When PdIrMn6 (space group P-6m2) (uniaxial strain ∥ [0001]: -1.6%) is calculated with DFT-PBE, the volume is 12 Å³/atom. We ran SevenNet-l3i5 (machine-learned potential) on GaAuTe2 (space group P4/mmm) (P4/mmm ordering, 50% unlike pairs) and found that its volume is 25 Å³/atom. We ran rev-vdW-DF2 on CuMgO2 (space group P4mm) (pressurized to 16 GPa) and found that its volume is 10 Å³/atom. We ran vdW-DF-cx on Au (gold) (space group Im-3m) and found that its volume is 17 Å³/atom. Experimentally, Au (Fm-3m) has a volume of 16.96 Å³/atom (diffraction).